Simulation summary

| Formula | Symmetry | Case | experiment | Theory | V/N [Å³/atom] |
|---|---|---|---|---|---|
| CaZnSn | P6<sub>3</sub>mc | under 0.5 GPa | CaZnSn (P63mc) at ambient pressure: volume 23.86 Å³/atom (diffraction) | LDA | 21.7 |
| BaSbAsO6 | P312 | at 8 GPa | - | LDA | 13.3 |
| Ta<sub>6</sub>CN<sub>5</sub> | P-6m2 | - | - | SOGGA | 10.7 |
| In3GaNAs3 | Cm | - | - | PBEsol | 23.1 |
| CdHg<sub>3</sub>S<sub>2</sub>Te<sub>2</sub> | Amm2 | - | - | r2SCANh | 30.1 |
| AgGa<sub>3</sub>As<sub>2</sub>Te<sub>2</sub> | P-4m2 | - | - | PET-OMat-S (machine-learned potential) | 27.6 |
| AlB<sub>3</sub>P<sub>2</sub>Bi<sub>2</sub> | Cmm2 | - | - | LDA | 17.3 |
| PdAg2 | P-3m1 | - | - | HSE06 | 16.6 |
| 8H-silicon carbide | - | under 4 GPa | SiC (8-layer polytype, P63mc) at ambient pressure: volume 10.34 Å³/atom (diffraction) | r2SCAN+D4 | 10.1 |
| CdMg<sub>2</sub>S<sub>2</sub>Se | R3m | - | - | HISS | 24.5 |
| In<sub>2</sub>Ga<sub>4</sub>Te<sub>3</sub>SSe<sub>2</sub> | Cm | - | - | r2SCAN+rVV10+SOC | 29.1 |
| VCo<sub>3</sub>Al<sub>2</sub> | P4/mmm | uniaxial [001] strain of +2.4% | - | r²SCAN | 11.7 |
| YPd2Al | R-3m | - | - | r²SCAN | 18.8 |
| Cd<sub>2</sub>ZnS<sub>3</sub> | P3m1 | - | - | r2SCAN+SOC | 23.4 |
| SrSnS2 | Cm | - | - | r²SCAN | 26.8 |
| Cd<sub>3</sub>SbBr<sub>2</sub>Cl | Pm | - | - | PBEsol | 37.1 |
| CoNiAl<sub>2</sub> | Cm | - | - | PBEsol | 11.8 |
| NbPtCu<sub>2</sub> | P4/mmm | - | - | r²SCAN | 14.4 |
| Ga<sub>6</sub>AsSb<sub>5</sub> | P3m1 | - | - | r²SCAN | 27.8 |
| half-Heusler TiIrAs | - | - | - | WC | 17.0 |
| Cu3Au-type Pt<sub>3</sub>In | - | uniaxial [001] strain of +3.6% | unstrained Pt3In (Pm-3m): volume 15.86 Å³/atom (diffraction) | HSE06 | 16.2 |
| TiMo2 | Cmcm | - | - | PBEsol | 15.3 |
| Cu<sub>4</sub>AlSn | F-43m | - | - | PBEsol | 13.8 |
| YMg<sub>3</sub>Pt<sub>4</sub>Sb<sub>4</sub> | P-43m | - | - | LDA | 20.8 |